Simulation summary

CoTe [P4/nmm] | r2SCAN+rVV10 | mean atomic volume 22.1 Å³ per atom
Ca2MgS3 [P-3m1] | r2SCAN meta-GGA | mean atomic volume 21.1 Å³ per atom
MnCoGe2 [P21/m] | r2SCAN meta-GGA | mean atomic volume 15.4 Å³ per atom
Cu2Hg2SiSe5 [C2] | r2SCAN+rVV10 | mean atomic volume 23.5 Å³ per atom
cubic SrF2 [Fm-3m] | r2SCAN+rVV10 | mean atomic volume 16.0 Å³ per atom; vs lab value: volume 16.26 Å³/atom (diffraction)
MgIrAs2Se6 [C2/m] | r2SCAN+rVV10 | mean atomic volume 23.6 Å³ per atom
FrAu [Pm-3m] | r2SCAN meta-GGA | mean atomic volume 41.0 Å³ per atom
ZnScInSe4 [C2/c] | r2SCAN+rVV10 | mean atomic volume 25.8 Å³ per atom